When the scandium lead sulfide Sc$_2$PbS$_4$ in #62 (+2.4% biaxial strain in the (001) plane) is calculated with PET-MAD-S 1.6 (machine-learned potential), the volume is 22.4 Å³ per atom. Measurements on unstrained Sc2PbS4 (Pnma) find a volume of 21.40 Å³/atom (diffraction).
When indium vanadate-I is calculated with PET-MAD-S 1.6 (machine-learned potential), the volume is 13.8 Å³ per atom. In the lab, InVO4 (Cmcm) shows a volume of 13.53 Å³/atom (diffraction).
When H$_2$NiO$_2$ in #164 (-0.75% biaxial strain in the (0001) plane) is calculated with vdW-DF-C09, the volume is 7.1 Å³ per atom. Experiment gives unstrained H2NiO2 (P-3m1) a volume of 7.80 Å³/atom (293 K, diffraction).
When NbMo intermetallic in #65 is calculated with PBE, the volume is 16.8 Å³ per atom.
When Ag2CoInF7 in Imma is calculated with PBE+U, the volume is 15.1 Å³ per atom.
When TiAl$_2$ intermetallic in #65 (-2.4% biaxial strain in the (001) plane) is calculated with PET-OMAD-S (machine-learned potential), the volume is 15.1 Å³ per atom. In the lab, unstrained TiAl2 (Cmmm) shows a volume of 16.09 Å³/atom (diffraction).
We ran EAM (force field) on CoPtNi$_2$ intermetallic in #65 and found that its volume is 11.6 Å³ per atom.
When the chromium tungsten molybdenum nitride Cr$_2$WMoN$_4$ in #156 (P3m1 order with 9% unlike pairs) is calculated with PBE, the volume is 9.2 Å³ per atom.
When FeB$_4$ (iron tetraboride) in #58 (at 2.5 GPa) is calculated with PBEsol, the volume is 7.0 Å³ per atom. When FeB4 (Pnnm) at ambient pressure is measured, the volume is 7.28 Å³/atom (diffraction).
When In3AlO6 in R3 is calculated with MACE-MPA-0 (machine-learned potential), the volume is 11.9 Å³ per atom.
We ran MACE-MPA-0 (machine-learned potential) on KLaHf2S6 in P4/mmm and found that its volume is 24.2 Å³ per atom.
We ran MACE-MPA-0 (machine-learned potential) on W$_6$IrPt intermetallic in #123 and found that its volume is 15.6 Å³ per atom.
When the tantalum zirconium carbide TaZrC$_2$ in #129 is calculated with PBEsol, the volume is 11.8 Å³ per atom.
When the lanthanum yttrium telluride LaYTe$_6$ in #38 (-1% biaxial strain in the (001) plane) is calculated with PBE+D3(BJ), the volume is 29.6 Å³ per atom.
When the magnesium copper sulfide MgCu$_3$S$_4$ in #99 (at 12 GPa) is calculated with PBE, the volume is 15.3 Å³ per atom.
We ran LDA on VTiCN in #123 (+1% uniaxial strain along [001]) and found that its volume is 8.9 Å³ per atom.
When TaAl intermetallic in #123 is calculated with PBE, the volume is 16.8 Å³ per atom.
When SnSiO$_4$ in #65 (+1.5% biaxial strain in the (001) plane) is calculated with SevenNet-0+D3(BJ) (machine-learned potential), the volume is 10.3 Å³ per atom.
When the yttrium magnesium zinc telluride Y$_4$MgZnTe$_8$ in #216 (at 0.5 GPa) is calculated with MACE-MPA-0 (machine-learned potential), the volume is 34.7 Å³ per atom.
When the barium silver titanium selenide BaAg$_2$TiSe$_4$ in #23 (+2% biaxial strain in the (001) plane) is calculated with PBEsol, the volume is 26.5 Å³ per atom.
When Ta$_3$WMo$_2$ intermetallic in #38 is calculated with PBEsol, the volume is 16.4 Å³ per atom.
We ran PBEsol on PtCu$_5$Sn$_6$ intermetallic in #12 (+2% biaxial strain in the (001) plane) and found that its volume is 19.0 Å³ per atom.
When Mg$_2$GeSnN$_4$ in #7 (-1% biaxial strain in the (001) plane) is calculated with PBE, the volume is 13.0 Å³ per atom.
We ran PET-OMat-S (machine-learned potential) on the molybdenum germanide MoGe in #198 and found that its volume is 15.6 Å³ per atom.
When AuZnGa$_4$ intermetallic in #31 is calculated with PET-OMat-S (machine-learned potential), the volume is 18.4 Å³ per atom.
We ran PBEsol on TiNbRuAl in F-43m and found that its volume is 15.4 Å³ per atom.
When beta-manganese dioxide in #136 (-1% uniaxial strain along [001]) is calculated with PBEsol, the volume is 9.0 Å³ per atom. Measurements on unstrained MnO2 (P42/mnm) find a volume of 9.30 Å³/atom (diffraction).
When Ni$_4$Cu$_3$In$_7$ intermetallic in #156 (at 10 GPa) is calculated with PBEsol (remark: doubtful), the volume is 16.0 Å³ per atom.
When Sn2PbSi in P3m1 (at 4.5 GPa) is calculated with MACE-MPA-0 (machine-learned potential), the volume is 29.7 Å³ per atom.
We ran PBEsol on the gold carbide Au$_4$C$_3$ in #166 and found that its volume is 14.1 Å³ per atom.
When Ba2TiPbO6 in P4/mmm (at 2.5 GPa) is calculated with PBE, the volume is 14.4 Å³ per atom.
We ran PBE+D3(BJ) on AlB$_3$N$_4$ in #44 (at 6 GPa) and found that its volume is 8.7 Å³ per atom.